Calculated properties

Zr$_{3}$S$_{2}$Se$_{4}$ [R3, rhombohedral], external pressure of 0.5 GPa | SevenNet-l3i5+D3(BJ) (machine-learned potential) | lowest optical phonon frequency at Γ (imaginary shown as negative) 67.95 cm^-1
Ru$_{2}$IrNi [Pmm2, orthorhombic] | DFT (PBEsol) | cell volume per atom 12.9 Å^3/atom
GaAlBP$_{3}$ [Imm2, orthorhombic] | r2SCAN meta-GGA | cell volume per atom 17.3 Å^3/atom
Ag2CuAl3 [Cmmm], on the lattice of Ru2CuAl3 | r2SCAN meta-GGA | lowest optical phonon frequency at Γ (imaginary shown as negative) 47.26 cm^-1
Ti$_{3}$InN [Pmmm, orthorhombic], same cell size and shape as Zr$_{3}$InN | r2SCAN meta-GGA | ⟨d$_{NN}$⟩ 2.353 Å | mean distance d$_{avg}$ of the 2 nearest atoms from the Ti site 2.148 Å
PtAg$_{3}$ [P6$_{3}$/mmc, hexagonal] | HSE06 hybrid DFT | electronic DOS in a window of about ±0.2 eV centered on the Fermi energy 0.249 states/eV per atom
Ta2WMoN4 [Pmm2] | DFT-LDA (remark: doubtful: it includes the strain energy of another functional's geometry) | heat of formation -1.34 eV per atom
In2Al5P3As4 [R3m], -1.5% uniaxial strain along [0001] | r2SCAN+D4 | energy relative to the unstrained structure 2.221 meV per atom | longitudinal stress in uniaxial tension (+) or compression (−) -2.047 GPa
Ni$_{2}$Cd$_{3}$ [P-3m1, trigonal] | r2SCAN meta-GGA | lowest optical phonon frequency at Γ (imaginary shown as negative) 90.66 cm^-1
Au$_{2}$CoSnS$_{4}$ [I-42m, tetragonal] | r2SCAN meta-GGA | electronic DOS in a window of about ±0.2 eV centered on the Fermi energy 0.619 states/eV per atom
CdPb$_{2}$I$_{6}$ [C2/m, monoclinic], same cell size and shape as MgPb$_{2}$I$_{6}$ | HISS | theoretical min. direct gap 3.419 eV
CdHgZn2S4 [Cm], +0.75% uniaxial strain along [010] | r2SCAN meta-GGA | low-frequency dielectric constant 11.3
TiVP [P-62m, hexagonal] | MACE-MPA-0 (machine-learned potential) | bulk modulus B 211 GPa
rock-salt ZrN [Fm-3m] | DFT (PBEsol) | cell volume per atom 11.8 Å^3/atom; vs experiment: volume = 11.99 Å³/atom (diffraction)
ZnSiO$_{3}$ [P-1, triclinic] | r2SCAN meta-GGA | ρ 3.788 g cm⁻³ | ⟨d$_{NN}$⟩ 1.706 Å | lattice parameter a 4.910 Å | lattice parameter b 5.193 Å | lattice parameter c 5.672 Å | mean distance d$_{avg}$ of the 5 nearest atoms from the Si site 1.727 Å; vs experiment: ZnSiO3 (amorphous): density = 3.86 g/cm³ (glass)
Be2CuAlTe4 [I-42m], at 1.5 GPa | PET-OMat-S (machine-learned potential) | lowest optical phonon frequency at Γ (imaginary shown as negative) 70.88 cm^-1
PdNi$_{2}$Ge$_{4}$ [R-3m, rhombohedral], +4.5% (0001) biaxial strain | HSE06 hybrid DFT | cell volume per atom 16.1 Å^3/atom
RbScO$_{2}$ [P6$_{3}$/mmc, hexagonal] | HSE06 hybrid DFT (remark: without LO-TO splitting) | highest-frequency Γ mode without LO–TO splitting 611 cm^-1
Sc$_{4}$C$_{3}$ [I-43d, cubic] | r2SCAN meta-GGA (remark: without LO-TO splitting) | highest-frequency Γ mode without LO–TO splitting 604 cm^-1
CsRbLi$_{2}$Cl$_{4}$ [Amm2, orthorhombic] | DFT (PBEsol) | cell volume per atom 27.3 Å^3/atom
ZrTiPd$_{2}$Cu$_{2}$Al$_{2}$ [P-4m2, tetragonal] | DFT (PBEsol) | cell volume per atom 14.8 Å^3/atom
Fr$_{2}$Li$_{3}$Br$_{5}$ [C2/m, monoclinic] | r2SCAN meta-GGA | average distance from Br to the nearest atom 2.514 Å
Cs2CaCd2S4 [C2/m], +1.2% uniaxial strain along [100] | DFT (PBEsol) | energy relative to the unstrained structure 0.499 meV per atom | longitudinal stress in uniaxial tension (+) or compression (−) 0.471 GPa
HfNb$_{3}$Se$_{6}$ [R-3, rhombohedral] | DD-r2SCANH | theoretical min. direct gap 1.120 eV
LaLuCu2O2Se2 [P4mm], -2% biaxial strain in the (100) plane | r2SCAN meta-GGA (remark: without LO-TO splitting) | highest-frequency Γ mode without LO–TO splitting 506 cm^-1
CsK$_{2}$Al$_{3}$Bi$_{3}$H$_{3}$ [R3, rhombohedral] | HSE06 hybrid DFT | cell volume per atom 28.0 Å^3/atom
Y$_{2}$MnRe$_{3}$Al$_{4}$C$_{2}$ [Fmmm, orthorhombic] | AM05 | electronic DOS in a window of about ±0.4 eV centered on the Fermi energy 0.554 states/eV per atom | spin polarization around the Fermi energy -2.26 % | largest on-site spin moment 1.599 μ_B
Cd$_{2}$HgZnTe$_{4}$ [P3m1, trigonal], shear strain of +4.5% between the [0001] and [11-20] directions | r2SCAN meta-GGA | energy relative to the unstrained structure 2.705 meV per atom | shear component of the stress tensor 0.572 GPa
CsCaP [P4/nmm, tetragonal] | HSE06 hybrid DFT | theoretical VBM–CBM gap 2.40 eV
K3RbTl4S4 [P3m1] | DFT (PBEsol) | low-frequency dielectric constant 10.0
ZnAl2Se4 [I-42m], +2% biaxial strain in the (110) plane, other dimensions held | PBEsol+U | energy relative to the unstrained structure 5.921 meV per atom | average in-plane stress (tensile positive) 2.024 GPa
Ta$_{2}$CSeTe [Cm, monoclinic] | BEEF-vdW | theoretical VBM–CBM gap 0.00 eV